Simulation summary

crystal	space group	method	volume [Å³ per atom]	measured
monoclinic TaGaCaO₅	C2/c	HSE06 hybrid DFT	13	-
orthorhombic Nb₃SmO₉	Pna2₁	r2SCAN meta-GGA	12	-
trigonal Be₂₇PoS₂₆	P3m1	r2SCAN meta-GGA	15	-
orthorhombic IrRh₂MgGe₂	Pnma	r2SCAN meta-GGA	15	-
orthorhombic BiO₂	Pna2₁	r2SCAN meta-GGA	15	BiO2 (P21/m): volume 23.80 Å³/atom (298 K, diffraction)
orthorhombic ScSm₂Ba₃Li₃O₉	C222₁	r2SCAN+rVV10	14	-
rhombohedral Ra₃Ge₂Po₆	R3̄c	r2SCAN meta-GGA	45	-
Ni2Cu4InSb	P-4m2	r2SCAN+rVV10	13	-
tetragonal CuNaO	I4/mmm	r2SCAN meta-GGA	15	volume 15.27 Å³/atom (diffraction)
Ba2CdTeO6	I4/m	r2SCAN+rVV10	14	-
HfSnS3	Pnma	r2SCAN+rVV10	29	-
triclinic Pr₄Ca₃C₂Br₁₀	P1̄	r2SCAN+rVV10	29	-
tetragonal ZnCd₄Te₅	I4̄	r2SCAN+rVV10	33	-
pyrite-type PtAs₂	-	DFT (PBEsol)	18	volume 17.70 Å³/atom (diffraction)
tetragonal CuBaLi	P4/nmm	r2SCAN meta-GGA	28	-
trigonal Nb₁₂Ta₆LiC₁₅S₆	P31m	r2SCAN meta-GGA	13	-
cubic Ni₅O₈	P4₃32	r2SCAN+U	10	-
orthorhombic BiPd₅RhMg₅	Pmma	r2SCAN meta-GGA	16	-
monoclinic ZrPb₃O₈	C2/c	HSE06 hybrid DFT	13	-
Na2RuRhGa4	P4/mmm	DFT (PBEsol)	17	-
monoclinic TaAu₃Mg₂O₆	C2/m	r2SCAN meta-GGA	13	-
orthorhombic Zn₂Pd₂NiSr₅	Cmc2₁	r2SCAN meta-GGA	29	-
monoclinic Li₂WO₄·H₂O	P2₁	r2SCAN meta-GGA	12	-
monoclinic Zr₁₂Li₃O₈N₈	P2/m	r2SCAN meta-GGA	12	-
orthorhombic AuCaH	Cmcm	r2SCAN meta-GGA	17	-
monoclinic GeSiTe₂Se₂	C2	r2SCAN+rVV10	30	-
rhombohedral NbTaTi₂C₄	R3̄m	r2SCAN meta-GGA	11	-
trigonal In₂SrSiSeS₅	P3₁	HSE06+D3	24	-
rhombohedral MoSi₂N₄	R3m	r2SCAN+rVV10	10	-
monoclinic Ta₄Cu₂O₁₁	C2/c	HSE06 hybrid DFT	12	-
monoclinic ZnLi₁₀GeSi₄Te₄Se₁₂	C2	r2SCAN+rVV10	24	-
Re2Au4Al2Si	I4/mmm	r2SCAN meta-GGA	15	-